{"formula": "Ge2HfO8Si", "sg": "#12", "case": "C2/m order with 67% unlike pairs", "xc": "HSE06 hybrid DFT", "theoretical band gap Eg [eV]": 4.5}
{"formula": "Al5Co6Nb", "sg": "#65", "xc": "r2SCAN meta-GGA", "total magnetic moment per atom [μ_B/atom]": 0.2}
{"formula": "B19 PtTi", "sg": "#51", "xc": "MEAM (force field)", "atomic volume [Å^3/atom]": 16, "lab value": "PtTi (Pm-3m): volume 16.26 Å³/atom (diffraction)"}
{"formula": "C3Ta3W2Zr", "sg": "#156", "xc": "r2SCAN meta-GGA", "ΔEf [eV/atom]": -0.5}
{"formula": "half-Heusler BiNiY", "sg": "#216", "case": "+2% biaxial strain in the (001) plane", "xc": "optB88-vdW", "remark": "without LO-TO splitting", "highest Γ-point phonon frequency [cm⁻¹]": 173}
{"formula": "NTi2Zn", "sg": "#194", "xc": "PET-OMat-S (machine-learned potential)", "Voigt–Reuss–Hill shear modulus [GPa]": 78.54, "VRH Young's modulus [GPa]": 194.6, "C11 [GPa]": 245.8, "C12 [GPa]": 68.15, "C13 [GPa]": 68.40, "C33 [GPa]": 216.5}
{"formula": "CoCrFe2", "sg": "#119", "xc": "DFT (PBEsol)", "remark": "doubtful", "density [g/cm3]": 9.022, "mean nearest-neighbor separation [Å]": 2.437, "a [Å]": 3.451, "unit-cell edge length c [Å]": 6.882, "average of the 12 shortest interatomic distances from the Co site [Å]": 2.438}
{"formula": "CrTi5", "sg": "#65", "xc": "MACE-MPA-0 (machine-learned potential)", "remark": "without LO-TO splitting", "highest Γ-point phonon frequency [cm⁻¹]": 240}
{"formula": "Bi2MnSr", "sg": "#119", "case": "at 1.5 GPa", "xc": "DFT (PBEsol)", "maximum atom-resolved spin moment [μ_B]": 3.688, "lab value": "Bi2MnSr (I4/mmm): ordered moment 3.75 μB (for Mn, at 10 K, by neutron diffraction, on a single crystal)"}
{"formula": "CrMnV2", "sg": "#225", "xc": "HSE06 hybrid DFT", "atomic volume [Å^3/atom]": 12}
{"formula": "TaRuN", "sg": "P4/nmm", "xc": "MACE-MPA-0 (machine-learned potential)", "remark": "doubtful: it relaxed to a cell whose proportions differ from the given one's by over 8%", "C44 [GPa]": 45.03, "ν_VRH": 0.360, "polycrystalline longitudinal elastic wave velocity vl [km/s]": 5.214, "polycrystalline shear wave velocity [km/s]": 2.436, "θD from the mean sound velocity [K]": 353.4}
{"formula": "As2NbTa", "sg": "#8", "xc": "PET-OMAD-S (machine-learned potential)", "atomic volume [Å^3/atom]": 17}